Relaxed structures from a DFT study of Ru on La's site in LaAlO3 (R-3c)

They can include metastable forms and reference structures, such as a clean host or a free molecule. Learned potentials proposed many of the starting structures, and made any amorphous part.

A periodic cell (Al40La39O120Ru, charge -1), relaxed in r2SCAN:
200
Lattice="-2.6844 -4.6495 13.1107 8.0532 7.7492 8.7405 -13.4219 1.5498 4.3702" pbc="T T T"
Al -0.005 -0.007 0.042
La -5.359 0 3.272
O -2.886 -0.035 3.316
O 1.223 2.219 3.373
Ru 0.473 0.267 4.038
Al -2.653 1.541 4.332
Al -8.055 1.554 4.375
O -1.21 0.777 5.321
O -6.626 0.763 5.369
O -2.533 3.125 5.433
La -0.017 3.09 5.435
O 2.847 3.16 5.358
La -5.344 3.094 5.453
O -9.323 0.89 5.639
O -3.913 0.851 5.62
Al -5.341 -0.011 6.548
Al -0.025 -0.019 6.63
Al -2.678 4.648 6.558
Al 2.689 4.647 6.551
O -6.761 -0.864 7.504
O -1.425 -0.884 7.473
O 1.284 3.747 7.483
O -9.472 3.773 7.463
O -4.092 3.792 7.511
La -8.017 1.539 7.637
O -9.44 -0.749 7.733
O -10.931 1.496 7.728
O -5.51 1.515 7.695
O -0.178 1.487 7.725
La -2.702 1.563 7.661
O -1.403 3.885 7.747
O 3.962 3.854 7.711
O 2.529 6.138 7.723
La 5.388 6.211 7.674
O -4.094 -0.758 7.754
O -6.784 3.885 7.752
Al -2.683 -1.554 8.73
Al -8.044 -1.548 8.739
Al -10.655 3.133 8.73
Al -5.363 3.103 8.746
Al 0.009 3.094 8.742
O -1.264 -2.337 9.735
O -13.275 0.102 9.699
O -9.289 2.341 9.724
O -3.939 2.318 9.732
O 1.413 2.301 9.74
O -1.276 6.947 9.746
La -10.74 -0.021 9.8
O -7.89 0.045 9.77
La -5.362 -0.005 9.831
O -2.506 0.047 9.766
La -2.679 4.647 9.836
La -8.026 4.666 9.838
O -5.21 4.689 9.78
O 0.183 4.69 9.765
La 2.713 4.661 9.841
O 4.071 6.953 9.753
La 0.001 -0.011 9.86
O 6.723 7.022 9.876
O -3.96 -2.222 9.974
O -11.959 2.423 10.041
O -6.621 2.408 9.99
O -1.267 2.426 9.997
O -3.961 7.062 9.96
O 1.394 7.082 9.975
Al -8.044 1.546 10.923
Al -2.681 1.549 10.932
Al -5.358 6.199 10.93
Al 0.006 6.195 10.927
Al 5.415 6.218 10.926
O -9.48 0.695 11.852
O -4.103 0.687 11.852
O 1.276 0.682 11.874
O -6.767 5.328 11.874
O -1.389 5.303 11.866
O 3.971 5.333 11.879
La -8.034 -1.559 12.028
La -2.69 -1.559 12.02
La -5.36 3.113 12.039
La 0.008 3.102 12.03
La -2.691 7.746 12.02
O -4.082 -3.88 12.067
O -10.879 -1.603 12.095
O -5.511 -1.602 12.089
O -0.155 -1.589 12.075
O -12.173 0.751 12.118
O -6.79 0.762 12.114
O -1.415 0.775 12.126
O -8.19 3.048 12.082
La -10.698 3.113 12.07
O -2.845 3.052 12.084
O 2.534 3.058 12.071
O -4.077 5.438 12.102
O 1.289 5.439 12.104
O -5.506 7.707 12.052
O -0.168 7.7 12.09
Al -10.733 -0.008 13.109
Al -5.362 -0.005 13.113
Al 0.007 -0.016 13.123
Al -8.041 4.649 13.112
Al -2.681 4.65 13.115
Al 2.699 4.652 13.112
O -7.885 -3.055 14.136
O -2.574 -3.008 14.063
O -9.307 -0.778 14.103
O -3.924 -0.727 14.101
O -10.584 1.586 14.14
O -5.221 1.609 14.124
O -6.646 3.879 14.132
O -1.271 3.856 14.119
O 4.099 3.854 14.114
O -7.939 6.231 14.124
O -2.486 6.243 14.126
O 2.86 6.235 14.149
La 5.424 6.219 14.115
O -3.924 8.482 14.056
La -5.302 -3.155 14.235
La -8.039 1.536 14.212
La -2.683 1.536 14.21
La 2.698 1.546 14.196
O 0.16 1.584 14.15
La 0.001 6.206 14.202
La -5.379 6.277 14.238
O -9.339 3.95 14.329
O 1.411 3.968 14.34
O -12.001 -0.692 14.361
O -6.627 -0.681 14.364
O -1.241 -0.717 14.386
O -3.958 3.977 14.352
Al -13.416 -1.554 15.307
Al -8.041 -1.558 15.294
Al -2.705 -1.591 15.298
Al -10.735 3.093 15.301
Al -5.362 3.103 15.295
Al 0.009 3.104 15.294
Al -2.716 7.744 15.299
O -14.823 -2.418 16.242
O -9.474 -2.42 16.225
O -4.193 -2.267 16.22
O -6.773 2.222 16.237
O -4.02 6.751 16.229
O -1.386 2.23 16.252
La -10.736 -0.015 16.403
O -8.214 -0.046 16.45
La -5.349 -0.011 16.389
La 0.008 0.034 16.386
La -2.681 4.649 16.386
O -0.142 4.61 16.448
La -8.038 4.654 16.381
La 2.703 4.656 16.383
O -6.804 6.872 16.433
O -12.151 -2.316 16.494
O -6.815 -2.326 16.507
O -2.778 -0.055 16.46
O -9.463 2.327 16.479
O -4.076 2.304 16.457
O 1.286 2.332 16.467
O -5.506 4.564 16.488
O 5.207 4.595 16.46
Al -5.359 6.221 17.443
Al -8.042 1.547 17.48
Al -2.671 1.546 17.483
Al 2.692 1.55 17.48
O -10.542 -1.506 18.512
O -11.987 0.77 18.473
O -6.636 0.759 18.484
O -1.268 0.785 18.503
O -7.873 3.147 18.508
O 2.846 3.149 18.492
O -2.542 3.15 18.505
O -3.97 5.442 18.523
O 1.412 5.417 18.491
La -13.502 -1.6 18.589
La -5.356 3.1 18.563
La 0.008 3.098 18.57
O -9.314 0.877 18.732
O -3.953 0.856 18.713
O 1.407 0.88 18.717
O -1.276 5.522 18.714
O -6.632 5.552 18.732
Al -10.734 -0.004 19.659
Al 2.692 4.646 19.666
Al -8.043 4.659 19.663
Al -2.678 4.651 19.669
O -9.445 3.762 20.607
O -4.076 3.771 20.621
O 1.284 3.763 20.603
O -10.897 1.501 20.822
O -5.515 1.507 20.812
La -2.673 1.542 20.764
La -8.041 1.557 20.762
O -6.759 3.89 20.839
O -1.394 3.875 20.832
La -5.363 6.165 20.774
Al -5.361 3.091 21.851
Al 0.009 3.099 21.853
O -9.328 2.306 22.854
La -2.677 4.641 22.94
O -5.202 4.687 22.885
La -8.052 4.645 22.962

A periodic cell (Al16La15O48Ru, charge +3), relaxed in r2SCAN with forces of up to 0.38 eV/Å left:
80
Lattice="-5.3688 3.0997 8.7405 -5.3688 -3.0997 -8.7405 0 -6.1993 8.7405" pbc="T T T"
Ru -5.377 -2.645 -6.101
O -5.393 -3.597 -4.746
O -6.732 -2.22 -3.088
O -3.995 -2.237 -3.092
Al -5.366 -2.953 -2.057
O -4.084 -4.072 -1.258
O -6.667 -4.04 -1.243
La -5.372 -6.224 -1.073
La -8.042 -1.557 -1.084
La -2.693 -1.557 -1.091
O -5.348 -1.643 -0.85
Al -5.366 -0.002 0.03
O -8.109 -2.95 0.937
O -2.666 -2.956 0.935
O -5.381 -7.655 0.957
O -6.713 -5.295 1.212
O -4.003 -5.332 1.202
La -5.366 -3.063 1.158
O -6.743 -0.677 1.183
O -3.989 -0.659 1.195
O -9.486 -0.502 1.379
O -1.24 -0.539 1.372
Al -5.367 -6.118 2.166
Al -8.04 -1.554 2.283
Al -2.686 -1.555 2.283
O -4.132 -7.362 3.135
O -6.611 -7.327 3.146
O -1.361 -2.553 3.236
O -6.687 -2.523 3.189
O -4.042 -2.51 3.201
La -8.056 -4.652 3.28
La -2.67 -4.646 3.283
O -9.369 -2.524 3.257
La -5.362 -0.018 3.297
O -5.34 -4.865 3.491
O -7.874 -0.185 3.53
O -2.837 -0.186 3.534
Al -5.365 -3.142 4.393
Al -8.041 1.454 4.403
Al -2.693 1.455 4.405
O -8.03 -6.099 5.264
O -2.738 -6.096 5.257
O -5.385 -1.459 5.334
La -5.37 -6.213 5.525
O -6.71 -3.79 5.545
La -7.968 -1.565 5.484
La -2.776 -1.565 5.484
O -4.018 -3.771 5.562
O -9.439 -3.66 5.583
O -1.293 -3.666 5.572
O -6.687 0.923 5.612
O -4.043 0.906 5.608
Al -8.042 -4.652 6.561
Al -2.69 -4.652 6.565
Al -5.367 -0.008 6.599
O -9.383 -5.556 7.588
O -6.711 -5.554 7.582
O -1.353 -5.585 7.563
O -4.024 -5.533 7.595
La -5.365 -3.1 7.645
O -6.717 -0.881 7.592
O -4.027 -0.91 7.586
O -8.028 -3.221 7.814
O -2.659 -3.226 7.821
O -5.351 1.418 7.911
Al -8.042 -1.562 8.741
Al -2.69 -1.561 8.744
O -5.376 -4.558 9.703
La -7.925 -4.641 9.818
La -2.784 -4.642 9.825
O -6.702 -2.215 9.925
O -4.022 -2.241 9.917
La -5.361 -0.045 9.863
Al -5.367 -3.127 10.935
O -6.748 -3.997 11.95
O -3.994 -4.015 11.944
O -5.352 -1.751 12.189
Al -5.366 -0.172 13.016
La -5.361 -3.179 14.197
Al -5.372 -3.112 17.395

A periodic cell (Al40La39O120Ru, charge +3), relaxed in r2SCAN:
200
Lattice="-2.6844 -4.6495 13.1107 8.0532 7.7492 8.7405 -13.4219 1.5498 4.3702" pbc="T T T"
Ru -0.001 0.466 2.622
O -1.238 1.968 3.137
O 1.239 1.973 3.133
O -2.87 -0.157 3.495
O 0.004 -0.492 3.973
Al -8.052 1.548 4.363
Al -2.697 1.474 4.394
O 2.603 3.2 5.247
O -2.591 3.181 5.253
O -6.757 0.846 5.55
O -9.467 0.907 5.496
La -5.385 3.094 5.463
La -0.007 3.082 5.506
O -1.381 0.845 5.638
O -4.073 0.944 5.564
O 1.354 0.883 5.634
O -12.19 1.025 5.745
Al 2.656 4.647 6.543
Al -10.734 0.007 6.626
Al -5.381 0.006 6.565
Al -2.675 4.63 6.553
Al -0.003 0.154 6.684
O -1.281 -0.975 7.469
O -4.025 3.734 7.54
O -6.691 -0.908 7.58
O -4.005 -0.857 7.577
La -8.05 1.56 7.641
O -9.448 3.793 7.557
O -6.724 3.779 7.578
O -1.348 3.766 7.587
O 1.336 3.758 7.568
O 4.027 3.772 7.553
La 5.308 6.175 7.597
La -2.735 1.564 7.673
O -5.399 1.441 7.81
O 2.682 6.091 7.79
O -10.564 1.398 7.865
O -0.017 1.458 7.894
Al -2.678 -1.563 8.723
Al -5.378 3.099 8.739
Al -10.735 3.032 8.763
Al -0.005 3.116 8.775
O -8.075 0.112 9.673
O -2.624 0.09 9.676
O -5.35 4.759 9.668
O 0.01 4.766 9.692
O 5.45 4.828 9.66
La -10.67 0.004 9.83
La -5.389 -0.007 9.833
La -8.044 4.641 9.826
La -2.692 4.644 9.841
La 2.672 4.659 9.839
O -6.724 -2.215 9.918
O -4.03 -2.206 9.923
O -1.36 -2.248 9.913
La 0.001 -0.004 9.902
O -6.715 2.447 9.915
O -4.028 2.413 9.902
O -9.381 2.483 9.948
O 1.341 2.455 9.932
O -1.341 7.067 9.893
O 1.357 7.083 9.912
O 4.077 7.086 9.878
O -1.349 2.465 9.95
O 6.81 7.234 10.116
Al -8.047 1.562 10.931
Al -2.683 1.56 10.932
Al 2.669 1.561 10.926
Al -5.37 6.196 10.934
Al 0.004 6.199 10.924
Al 5.358 6.199 10.997
O -12.122 0.597 11.815
O -4.011 0.634 11.936
O -9.398 0.664 11.943
O -6.709 0.662 11.924
O 1.338 0.652 11.933
O -6.71 5.299 11.925
O -4.035 5.316 11.938
O 4.004 5.26 11.905
La -8.067 -1.54 12.004
La -2.695 -1.513 11.957
O -1.352 0.667 11.968
La -10.696 3.131 12.035
La -5.376 3.107 12.005
La 0.001 3.123 12.023
O -1.358 5.334 11.953
O 1.334 5.332 11.957
La -2.629 7.732 11.97
La 2.676 7.75 12.014
O -0.03 7.656 12.148
O -10.727 -1.668 12.183
O -5.371 -1.661 12.174
O -8.052 2.99 12.194
O -2.71 2.998 12.181
O 2.658 2.98 12.186
O -5.382 7.629 12.25
Al -10.75 -0.007 13.092
Al -5.377 0.002 13.103
Al 0.003 0.01 13.123
Al 2.675 4.64 13.109
Al -8.034 4.661 13.11
Al -2.706 4.668 13.112
O -10.76 1.666 14.019
O -5.361 1.655 14.027
O -2.766 6.379 14.043
O -8.047 -2.994 14.054
O -2.681 -2.994 14.059
O 0.005 1.665 14.055
O 2.722 6.305 14.056
La -10.721 -3.105 14.207
La -5.476 -3.081 14.172
La -8.059 1.538 14.194
La -2.687 1.588 14.192
La 2.689 1.553 14.208
La -5.369 6.167 14.222
La 0.005 6.207 14.201
La 5.297 6.195 14.207
O -9.421 -0.674 14.291
O -6.734 -0.654 14.263
O -4.05 -0.688 14.318
O -1.322 -0.677 14.325
O -12.107 -0.638 14.256
O -9.398 4.028 14.283
O -6.71 3.991 14.293
O -4.028 3.99 14.297
O -1.355 4.009 14.285
O 1.339 4.003 14.292
O 4.033 3.966 14.269
Al -13.417 -1.551 15.3
Al -8.059 -1.543 15.299
Al -2.683 -1.452 15.273
Al -5.37 3.065 15.288
Al 0.004 3.106 15.295
O -9.361 -2.453 16.331
O -12.046 -2.383 16.304
O -6.647 -2.395 16.292
O -9.395 2.23 16.299
O -6.715 2.167 16.287
O -4.021 2.153 16.288
O -1.351 2.198 16.305
O 1.349 2.217 16.31
O -1.313 6.826 16.268
O -14.733 -2.47 16.352
La -10.726 0.014 16.372
La -5.424 0.028 16.393
La 0.053 0.055 16.398
La -8.097 4.625 16.37
La -2.644 4.629 16.376
La 2.675 4.65 16.387
O -6.732 6.779 16.352
O -4.003 6.779 16.359
O -13.451 -0.097 16.531
O -8.081 -0.111 16.538
O 5.329 4.536 16.547
O -2.681 -0.191 16.593
O -5.369 4.436 16.568
O -0.003 4.521 16.554
Al -5.371 6.022 17.378
Al -8.057 1.548 17.474
Al -2.693 1.537 17.484
Al 2.694 1.553 17.477
Al 0.006 6.189 17.471
O -10.726 -1.442 18.432
O -7.992 3.228 18.412
O -2.73 3.24 18.404
O 2.688 3.204 18.426
La -13.32 -1.523 18.542
O -6.706 0.845 18.63
O -12.073 0.882 18.639
O 1.328 0.871 18.634
La -5.369 3.035 18.611
La -0.013 3.107 18.584
O -1.361 5.539 18.64
O -9.392 0.912 18.653
O -4.029 0.893 18.665
O -1.355 0.91 18.658
O -6.665 5.674 18.685
O -4.082 5.67 18.687
Al -10.733 0.016 19.668
Al -8.045 4.665 19.664
Al -2.698 4.666 19.668
Al 2.674 4.65 19.662
O 4.011 3.745 20.709
O -9.381 3.752 20.679
O -6.707 3.795 20.691
O -4.037 3.77 20.673
O -1.351 3.761 20.675
O 1.334 3.77 20.677
La -8.051 1.549 20.754
La -2.688 1.558 20.763
La -5.361 6.158 20.818
O -10.741 1.449 20.911
O -5.403 1.445 20.902
Al -0.004 3.093 21.841
Al -5.372 3.095 21.855
O -5.351 4.738 22.828
La -8.062 4.64 22.908
O -9.394 2.441 23.036
O -6.724 2.455 23.037
Al -8.054 4.641 26.122

A periodic cell (Al40La39O120Ru, atomic moments summing to 1 μB), relaxed in r2SCAN:
200
Lattice="-2.6844 -4.6495 13.1107 8.0532 7.7492 8.7405 -13.4219 1.5498 4.3702" pbc="T T T"
La -5.374 0.021 3.277
O -2.906 -0.017 3.32
O -1.33 2.266 3.254
O 1.43 2.507 3.271
Al -2.656 1.547 4.354
Al -8.069 1.569 4.377
La -2.675 -1.465 5.431
La -5.351 3.107 5.448
La -0.034 3.059 5.402
O -2.583 3.158 5.417
O 2.881 3.156 5.406
O -6.808 0.676 5.488
O -4.121 0.942 5.48
O -9.501 0.999 5.515
O -1.471 0.758 5.576
O 1.312 1.042 5.617
Al -10.664 -0.003 6.518
Al -0.004 0.048 6.506
Al -5.37 0.007 6.551
Al 2.674 4.653 6.551
O -1.251 -0.995 7.563
O -6.642 -0.922 7.628
O -3.95 -0.668 7.619
O -9.336 -0.634 7.643
Ru -13.039 0.75 7.556
La -2.689 1.568 7.637
O -9.36 3.646 7.59
O -3.974 3.738 7.629
O 1.406 3.708 7.612
O -6.663 3.977 7.644
O -1.282 3.966 7.625
O 4.092 3.987 7.64
O -11.091 1.477 7.74
O -5.524 1.531 7.689
La -8.008 1.574 7.656
O 2.513 6.168 7.699
La 5.358 6.21 7.651
O -0.164 1.49 7.755
Al -2.687 -1.55 8.726
Al -8.056 -1.54 8.743
Al -10.805 3.107 8.75
Al -5.372 3.112 8.745
Al -0.007 3.104 8.737
O -13.253 0.172 9.577
O -7.9 0.026 9.801
La -5.368 0.007 9.833
O -2.511 0.046 9.755
La -0.006 0.01 9.822
O -9.475 2.197 9.809
La -8.069 4.657 9.831
O -5.223 4.687 9.796
La -2.689 4.651 9.831
O 0.151 4.699 9.774
La 2.682 4.66 9.83
O 6.598 7.131 9.815
O -1.424 -2.428 9.858
O -4.111 -2.14 9.858
La -10.704 0.012 9.885
O -4.106 2.234 9.853
O 1.263 2.247 9.866
O -6.786 2.484 9.858
O -1.421 2.515 9.877
O -1.434 6.883 9.867
O 3.931 6.865 9.855
O 1.251 7.156 9.861
Al -5.375 -3.094 10.93
Al -8.058 1.553 10.923
Al -2.687 1.559 10.919
Al 2.668 1.551 10.923
Al -5.375 6.204 10.922
Al -0.002 6.204 10.924
Al 5.373 6.239 10.924
O -12.028 0.814 11.947
O -3.954 -3.782 11.972
La -8.04 -1.563 12.033
La -2.703 -1.54 12.021
O -9.333 0.617 11.99
O -3.966 0.62 11.97
O 1.402 0.619 11.993
O -6.648 0.885 12.005
O -1.277 0.881 11.995
La -10.76 3.11 12.015
O -8.223 3.078 12.045
La -5.371 3.091 12.013
La -0.001 3.098 12.012
O -6.642 5.27 12.001
O -1.265 5.255 11.992
O 4.138 5.257 12.011
O -3.952 5.531 11.997
O 1.426 5.534 11.993
La -2.685 7.746 11.975
La -13.425 -1.567 12.076
O -10.878 -1.593 12.08
O -5.532 -1.576 12.065
O -0.167 -1.581 12.066
O -2.856 3.071 12.074
O 2.54 3.074 12.064
O -5.503 7.714 12.085
O -0.182 7.716 12.084
Al -2.717 -4.623 13.142
Al -10.748 -0.002 13.112
Al -5.378 0.006 13.111
Al -0.01 0.003 13.111
Al -8.069 4.651 13.109
Al -2.688 4.655 13.11
Al 2.695 4.656 13.113
O -2.568 -2.995 14.077
O -10.619 1.589 14.139
O -5.213 1.603 14.144
La -5.418 6.182 14.149
O -2.518 6.263 14.144
La -10.733 -3.091 14.21
O -7.903 -3.058 14.152
O -9.475 -0.858 14.229
O -4.104 -0.836 14.214
O -12.165 -0.615 14.228
O -6.795 -0.594 14.234
O -1.419 -0.603 14.227
La -2.692 1.529 14.202
La -8.065 1.551 14.203
O 0.144 1.59 14.161
La 2.672 1.557 14.211
O -6.79 3.782 14.216
O -1.43 3.787 14.23
O 3.934 3.769 14.235
O -9.469 4.033 14.236
O 1.259 4.044 14.218
O -4.106 4.069 14.248
O -7.906 6.229 14.176
La 0.029 6.196 14.189
O 2.826 6.235 14.16
La -5.315 -3.102 14.268
O -4.166 8.457 14.331
Al -2.701 -1.58 15.312
Al -13.431 -1.548 15.317
Al -8.06 -1.544 15.297
Al -5.382 3.102 15.297
Al -0.002 3.109 15.29
O -6.655 2.162 16.349
O -3.985 6.807 16.33
O -6.582 7.127 16.338
O -14.683 -2.515 16.393
O -9.341 -2.488 16.352
O -12.009 -2.219 16.366
O -6.666 -2.219 16.374
La -10.751 -0.005 16.401
O -8.225 -0.03 16.446
La -5.366 -0.021 16.381
O -2.837 0.005 16.416
La -0.023 0.011 16.392
O -1.285 2.209 16.372
O -9.337 2.419 16.363
O -3.964 2.442 16.372
O 1.41 2.44 16.367
La -8.098 4.622 16.378
La -2.658 4.587 16.382
O -0.166 4.644 16.418
La 2.689 4.657 16.39
O -5.556 4.613 16.458
O 5.189 4.599 16.462
Al -8.062 1.555 17.48
Al -2.695 1.551 17.484
Al 2.673 1.554 17.484
Al -5.413 6.13 17.519
O -10.559 -1.503 18.519
O 2.837 3.143 18.517
O -7.897 3.162 18.508
O -2.557 3.151 18.521
La -13.506 -1.516 18.606
O -12.162 0.674 18.591
O -6.794 0.709 18.603
O -1.423 0.685 18.588
O -4.109 0.945 18.598
O -9.476 0.962 18.617
O 1.263 0.965 18.611
La -5.382 3.073 18.582
La -0.001 3.108 18.584
O 1.258 5.323 18.592
O -4.12 5.377 18.612
O -1.429 5.589 18.588
O -6.803 5.657 18.619
Al -10.757 -0.006 19.663
Al -5.377 0.004 19.666
Al -8.067 4.665 19.669
Al -2.69 4.654 19.672
O -9.33 3.69 20.727
O -3.96 3.716 20.733
O 1.408 3.708 20.725
O -6.64 3.978 20.725
O -1.269 3.974 20.729
O -10.924 1.503 20.82
La -8.066 1.544 20.757
O -5.522 1.522 20.805
La -2.684 1.534 20.752
Al -5.376 3.1 21.843
Al -0.003 3.107 21.854
O -5.228 4.683 22.901
O -9.479 2.231 22.973
O -6.794 2.492 22.963
La -8.073 4.653 22.956

A periodic cell (Al16La15O48Ru, atomic moments summing to 1 μB), relaxed in r2SCAN with forces of up to 0.19 eV/Å left:
80
Lattice="-5.3688 3.0997 8.7405 -5.3688 -3.0997 -8.7405 0 -6.1993 8.7405" pbc="T T T"
Al -5.36 -3.109 -8.701
Ru -5.905 -2.987 -4.743
O -4.296 -2.34 -3.581
O -5.495 -4.57 -3.38
O -6.849 -2.354 -3.135
Al -5.337 -3.122 -2.099
O -3.868 -3.879 -1.299
La -5.355 -6.233 -1.075
O -5.228 -1.57 -1.097
La -2.642 -1.536 -1.072
La -8.107 -1.546 -1.023
O -6.553 -3.936 -0.948
Al -5.361 -0.002 0.001
O -5.391 -7.661 0.932
O -1.48 -0.735 0.931
O -4.179 -5.304 0.971
O -2.748 -3.064 1.032
O -6.792 -0.787 0.956
O -8.123 -3.105 1.058
La -5.369 -3.095 1.133
O -9.43 -0.809 1.11
O -6.858 -5.486 1.292
O -4.122 -0.758 1.26
Al -5.33 -6.261 2.182
Al -2.644 -1.556 2.177
Al -8.091 -1.532 2.185
O -3.802 -6.878 3.067
O -6.598 -2.348 3.137
O -1.227 -2.33 3.131
La -2.681 -4.673 3.251
La -8.071 -4.608 3.253
O -7.852 -0.019 3.266
La -5.406 -0.002 3.253
O -6.479 -7.258 3.397
O -5.35 -4.737 3.359
O -9.24 -2.429 3.372
O -3.914 -2.412 3.366
O -2.543 -0.056 3.367
Al -5.384 -3.11 4.375
O -1.466 -3.848 5.336
O -4.188 0.868 5.337
O -8.092 -6.151 5.357
O -6.837 -3.796 5.375
La -8.065 -1.542 5.401
O -5.432 -1.507 5.396
La -5.357 -6.16 5.471
O -2.829 -6.221 5.452
La -2.743 -1.633 5.473
O -4.151 -3.869 5.616
O -9.53 -3.839 5.605
O -6.915 0.741 5.617
Al -8.057 -4.644 6.546
Al -5.39 -0.01 6.549
Al -2.694 -4.66 6.561
O -6.598 -5.451 7.488
O -1.245 -5.442 7.498
O -3.884 -0.763 7.48
O -9.289 -5.516 7.683
O -7.998 -3.157 7.715
La -5.41 -3.102 7.677
O -2.579 -3.123 7.675
O -5.322 1.506 7.67
O -3.915 -5.447 7.776
O -6.57 -0.857 7.764
Al -8.047 -1.557 8.734
Al -2.687 -1.571 8.748
O -4.173 -2.283 9.689
La -8.088 -4.703 9.841
La -2.621 -4.677 9.828
O -5.489 -4.641 9.804
La -5.357 0.051 9.861
O -6.846 -2.338 9.986
Al -5.372 -3.105 10.913
O -3.866 -3.885 11.816
O -5.282 -1.579 12.045
O -6.544 -3.913 12.181
Al -8.09 -4.67 13.047
Al -2.776 -4.609 13.101
Al -5.367 0.016 13.069
La -5.401 -3.074 14.223

A periodic cell (Al40La39O120Ru, atomic moments summing to 1 μB), relaxed in r2SCAN:
200
Lattice="-2.6844 -4.6495 13.1107 8.0532 7.7492 8.7405 -13.4219 1.5498 4.3702" pbc="T T T"
O 1.552 2.469 3.107
O -2.575 -0.044 3.352
O -1.111 2.035 3.387
Ru -0.517 0.129 3.985
Al -13.419 1.543 4.4
Al -8.055 1.547 4.363
Al -2.76 1.598 4.364
O 1.064 0.825 5.195
O -9.502 0.864 5.358
O -4.167 0.907 5.36
O -2.635 3.141 5.381
O 2.634 3.08 5.448
La -5.404 3.12 5.468
La 0.016 3.152 5.463
O -6.838 0.695 5.564
O -1.494 0.707 5.59
Al -5.374 -0.002 6.547
Al -10.773 0.017 6.55
Al 0.018 -0.018 6.63
Al 2.679 4.644 6.557
O -9.264 -0.727 7.526
O -3.885 -0.689 7.525
O -1.216 3.933 7.524
O 4.143 3.913 7.522
O -6.573 3.959 7.53
O -10.639 1.528 7.646
La -8.075 1.541 7.629
La 5.379 6.192 7.63
O -6.579 -0.908 7.717
O -1.194 -0.899 7.726
O -5.399 1.523 7.676
O 0.002 1.527 7.652
La -2.723 1.565 7.703
O -3.895 3.737 7.708
O 1.464 3.777 7.733
O 2.682 6.166 7.697
O -9.242 3.778 7.757
Al -2.688 -1.552 8.735
Al -10.777 3.08 8.677
Al -5.386 3.099 8.736
Al 0 3.105 8.736
O -4.17 -2.205 9.743
La -10.762 0.013 9.745
O -13.465 0.093 9.71
O -1.483 2.436 9.737
O -6.872 2.452 9.743
O 6.55 7.048 9.67
O -8.028 0.034 9.778
La -5.39 -0.008 9.833
O -2.649 0.028 9.786
La -8.072 4.646 9.817
O -5.326 4.666 9.793
La -2.691 4.664 9.834
O 0.021 4.674 9.792
La 2.691 4.666 9.834
O 5.366 4.672 9.783
O 1.225 7.079 9.754
O -1.482 -2.404 9.925
La -0.005 0.004 9.864
O -4.167 2.235 9.928
O 1.201 2.257 9.942
O -1.462 6.911 9.922
O -9.601 2.254 9.971
O 3.907 6.954 9.991
Al -8.073 1.542 10.918
Al -2.693 1.544 10.93
Al 2.677 1.547 10.922
Al -5.373 6.194 10.921
Al -0.009 6.195 10.916
Al 5.41 6.196 10.911
O -11.925 0.835 11.84
O -3.903 -3.812 11.886
O -6.575 0.845 11.887
O -1.208 0.863 11.9
O -3.902 5.495 11.904
O 1.464 5.486 11.904
La -8.062 -1.558 12.013
La -2.685 -1.569 12.015
O -0.059 -1.572 12.039
La -10.704 3.126 12.045
La -5.379 3.105 12.023
O -2.738 3.073 12.041
La -0.003 3.104 12.022
O -5.413 7.726 12.019
La -2.699 7.749 12.031
O -0.01 7.724 12.034
La 2.637 7.735 12.008
O -10.771 -1.598 12.08
O -5.405 -1.582 12.056
O -9.254 0.642 12.099
O -3.892 0.638 12.104
O 1.467 0.643 12.079
O -8.095 3.066 12.053
O 2.646 3.072 12.052
O -6.59 5.307 12.083
O -1.222 5.304 12.077
O 4.149 5.325 12.086
Al -10.736 -0.003 13.094
Al -5.378 -0.013 13.111
Al -0.008 -0.009 13.111
Al -2.696 4.648 13.105
Al 2.674 4.649 13.106
Al -8.048 4.654 13.105
O -8.05 -3.063 14.145
O -2.64 -3.021 14.065
O -12.227 -0.634 14.111
O -6.863 -0.64 14.114
O -1.498 -0.613 14.121
O -10.72 1.585 14.138
O -9.533 3.99 14.123
O -4.161 3.999 14.13
O 1.214 3.998 14.134
La -5.311 -3.142 14.182
La -8.063 1.544 14.193
La -2.694 1.542 14.196
La 2.677 1.548 14.196
O -5.341 1.574 14.156
O 0.06 1.573 14.157
La 5.327 6.134 14.203
O -2.634 6.21 14.16
La -0.027 6.208 14.203
O 2.724 6.226 14.161
La -5.353 6.278 14.22
O -4.097 8.431 14.213
O -9.544 -0.834 14.331
O -6.85 3.804 14.307
O -1.469 3.785 14.289
O 3.901 3.812 14.3
O -4.189 -0.875 14.369
Al -8.05 -1.552 15.278
Al -2.655 -1.604 15.291
Al -13.427 -1.549 15.289
Al -5.374 3.111 15.283
Al -0.004 3.091 15.288
O -6.543 -2.278 16.222
O -11.94 -2.25 16.261
O -9.275 2.383 16.268
O -3.915 2.365 16.265
O 1.462 2.399 16.283
O -6.599 6.993 16.254
O -14.639 -2.454 16.419
La -10.748 -0.011 16.393
O -8.072 -0.041 16.431
La 0.006 -0.012 16.367
La -5.385 0.051 16.371
O -1.231 2.174 16.436
La -8.052 4.649 16.374
O -5.404 4.604 16.441
La -2.683 4.645 16.365
O -0.052 4.605 16.43
La 2.67 4.635 16.39
O 5.324 4.63 16.409
O -3.871 6.798 16.44
O -9.249 -2.446 16.466
O -2.765 -0.079 16.463
O -6.595 2.208 16.451
Al -5.373 6.218 17.438
Al -8.061 1.548 17.475
Al 2.677 1.543 17.468
Al -2.698 1.551 17.473
Al -0.011 6.194 17.475
O -10.697 -1.536 18.543
O -9.531 0.886 18.486
O -4.157 0.915 18.515
O 1.204 0.857 18.483
O -8.027 3.126 18.527
O 2.703 3.112 18.534
O -2.668 3.153 18.499
O -6.836 5.543 18.502
O -1.479 5.559 18.504
La -13.483 -1.612 18.59
La -5.374 3.121 18.566
La -0.009 3.09 18.563
O -12.223 0.681 18.67
O -6.845 0.711 18.683
O -1.475 0.736 18.696
O -4.174 5.421 18.699
O 1.203 5.352 18.68
Al -10.752 -0.003 19.66
Al -5.372 0.007 19.659
Al -8.06 4.643 19.663
Al 2.677 4.644 19.662
Al -2.69 4.663 19.652
O -6.593 3.937 20.647
O -1.223 3.916 20.629
O -10.777 1.537 20.764
O -5.415 1.513 20.802
La -8.06 1.555 20.76
La -2.688 1.559 20.766
O -9.277 3.763 20.822
O -3.915 3.75 20.799
O 1.469 3.755 20.831
La -5.374 6.162 20.782
Al -5.373 3.092 21.846
Al 0.008 3.105 21.849
O -6.837 2.44 22.865
O -5.321 4.684 22.878
La -2.685 4.65 22.935
O -9.527 2.239 23.025
La -8.06 4.644 22.961
